Computed values

## BaCu2Sb2 [P4/nmm], neutral Ba vacancy, 30-atom cell
r²SCAN results
mean density of states in a window of roughly ±0.4 eV centred on EF: 0.375 states/eV per atom

## Cr2ZrS4, (001)-oriented film, about 11 Å thick (on the ordered crystal's own axes), with Se for the outermost S
GGA-PBEsol results
electron work function: 4.69 eV

## Sc5Bi [Cmmm], (100) face, 8.9 Å film
HSE results
remark: doubtful: it includes the strain energy of another functional's geometry
surface energy σ: 0.98 J/m2

## Cu2O3 [Fdd2], (010) surface, 5.9 Å film
HSE results
surface energy σ: 1.26 J/m2

## VSn2 [I4/mcm], (101) face, 4.1 Å film
GGA-PBEsol results
mean density of states in a window of roughly ±0.2 eV centred on EF: 0.648 states/eV per atom

## Ag2GaS3 [Cc], (010) surface, 6.0 Å film
r²SCAN+D4 results
electron work function: 6.35 eV

## CoPSe [P2_1/c], (100) face, 11.1 Å film
HISS results
calculated Eg: 1.30 eV

## BaMg2Ag2Ga2 [R-3m]
GGA-PBEsol results
volume per atom: 22.6 Å³ per atom

## rock-salt ZnO [Fm-3m]
vdW-DF3-opt2 results
bulk modulus B: 180 GPa
lab value: bulk modulus 202.5 GPa (powder, 300 K, high-pressure X-ray diffraction)

## ScZr2Co [Pnma], (100) face, 9.2 Å film
LDA results
electron work function: 3.73 eV

## Ta2W2S7Se [Cm]
HISS results
remark: doubtful
calculated smallest direct gap: 0.624 eV

## V3Se4 [C2/m], (110) face, 9.6 Å film
GGA-PBEsol results
remark: not the ground state
calculated Eg: 0.00 eV

## Pd3AuSb8 [R-3], (0001) face, 11.3 Å film
HSE results
mean density of states in a window of roughly ±0.2 eV centred on EF: 0.352 states/eV per atom

## K3ZrTa2O9 [P-3m1], neutral Ta vacancy, 30-atom cell, from the pure elements
HSE results
remark: doubtful: it includes the strain energy of another functional's geometry
E_f: 20.34 eV

## InGaAl3N5 [Cm]
HSE results
calculated widest band gap in the vicinity of the Fermi level: 3.148 eV
calculated E_LUMO − E_HOMO: 3.148 eV

## HfPdSi2 [Pmc2_1]
HSE results
mean density of states in a window of roughly ±0.2 eV centred on EF: 0.397 states/eV per atom

## Ta8Co3NiAl12 [R-3m]
MACE-MPA-0 (machine-learned potential) results
Debye temperature derived from elastic moduli: 450.5 K

## CaMg2ZnN [P4/mmm]
HSE results
transverse elastic wave velocity in the polycrystal: 3.641 km/s
Debye temperature derived from elastic moduli: 457.2 K

## RuNiCu9Al [P3m1], neutral Cu vacancy (next to 8 Cu), 36-atom cell, from the pure elements
HSE results
remark: doubtful: it includes the strain energy of another functional's geometry
E_f: 0.79 eV

## Y5SbBi4 [I4/m], (110) face, 13.9 Å film
GGA-PBEsol results
mean density of states in a window of roughly ±0.2 eV centred on EF: 0.152 states/eV per atom

## chalcopyrite AgAlTe2, substitutional Co on the Al site, 1 in 8
DD-RSH-CAM results
total spin moment per cell: 2 μ_B
largest atomic spin magnetic moment: 2.712 μ_B

## Ba2AgSi [R3m], (11-20) face, 6.8 Å film
GGA-PBEsol results
electron work function: 2.64 eV

## YTiIr2Al [I-4m2], (100) surface, 8.0 Å film
GGA-PBEsol results
surface energy σ: 1.80 J/m2

## Ti4NbN4 [I4/m], neutral Ti-on-Nb antisite, 36-atom cell, from the pure elements
GGA-PBEsol results
E_f: -0.82 eV

## YRuIn3 [Pm-3m], neutral antisite Ru on the In sublattice (14-fold site), 30-atom cell
r²SCAN+SOC results
mean density of states in a window of roughly ±0.4 eV centred on EF: 0.588 states/eV per atom

## PtNiZn3 [C2/c], (010) face, 13.6 Å film
vdW-DF3-opt2 results
remark: doubtful: it includes the strain energy of another functional's geometry
surface energy σ: 1.15 J/m2

## Cs2ScCoBr6 [P-3m1]
GGA-PBEsol results
softest optical mode frequency at q = 0 (negative if unstable): 30.94 cm^-1

## Hf2Zr2NbN5 [I4mm], (110) face, 4.5 Å film
HSE03 results
mean density of states in a window of roughly ±0.2 eV centred on EF: 0.400 states/eV per atom

## Ca4N2BrI [R-3m]
rev-vdW-DF2 results
reciprocal of the direction-averaged inverse hole effective mass: 0.586 m0

## Cd5Se2Te3 [Imm2]
GGA-PBEsol results
volume per atom: 31.6 Å³ per atom

## Ir2HgO6 [P-31m], neutral antisite Hg on the Ir sublattice, 27-atom cell
v2-sregTM results
mean density of states in a window of roughly ±0.4 eV centred on EF: 0.707 states/eV per atom
total spin moment per cell: 0.030 μ_B
largest atomic spin magnetic moment: 0.014 μ_B

## In2S3 [R-3c], Co substituting for In, 1 in 12
SevenNet-0 (machine-learned potential) results
energy of substitution: 1.50 eV